{"formula": "K2AuBr2Cl2", "sg": "Cmmm, orthorhombic", "case": "-1% equibiaxial strain in (001)", "xc": "PBEsol", "remark": "without LO-TO splitting", "maximum zone-center phonon frequency (no LO-TO splitting) [cm-1]": 270}
{"formula": "HgI", "sg": "I4/mmm, tetragonal", "xc": "r²SCAN+D3(BJ)", "remark": "without LO-TO splitting", "maximum zone-center phonon frequency (no LO-TO splitting) [cm-1]": 185, "measured": "highest zone-centre phonon 194 cm⁻¹ (Raman and infrared spectroscopy)"}